compound  functional  dν/dP of the highest-wavenumber mode [cm-1/GPa]  −d ln ω_max/d ln V  minimum mode Grüneisen parameter for frequencies at or above 50 cm-1  incompressibility [GPa]  observed
rock-salt TaC  r2SCAN meta-GGA  3.3  2.06  2.06  339  bulk modulus = 344 GPa (room-temperature experiment of Brown et al. 1966)